Simulation summary

[r2SCAN] hexagonal perovskite BaNiO₃, under biaxial strain of +2% in the (0001) plane: volume = 13.7 Å³ per atom; vs measured: unstrained BaNiO3 (P63/mmc): volume 13.20 Å³/atom (diffraction)
[vdW-DF3-opt2] CsCuC₂ (P4/mmm, No. 123): electron effective mass = 0.44 electron masses
[LDA] In₂SbAs (P4/mmm, No. 123): density of states within about 0.4 eV of the Fermi level = 0.536 states/eV per atom, highest zone-centre vibration of the computed cell = 164.5 cm⁻¹, energy of mixing from InAs and InSb in the Fm-3m structure = 45.00 meV/atom
[r2SCAN] MgAg₂TiS₄ (I4̄, No. 82): lowest optical phonon at the zone centre (negative if imaginary) = 34.62 cm⁻¹, mean electronic relative permittivity = 6.583, long-wavelength refractive index (mean over directions) = 2.566
[r2SCAN+D3(BJ)] Hf₂ZrSe₅Te (Cm, No. 8): lattice constant a = 14.29 Å, lattice constant b = 3.801 Å, lattice constant c = 9.155 Å, density = 6.768 g/cm³, mean distance to the nearest neighbour = 2.684 Å, β of the conventional cell = 106.7 °
[PBEsol] In₂PBi (P3m1, No. 156): formation energy = 0.02 eV per atom
[GW (G₀W₀@PBE)] B2PSb (P-4m2): computed smallest direct gap = 1.184 eV
[HSE03] Ta₃Se (Pm3̄n, No. 223): computed band gap = 0.00 eV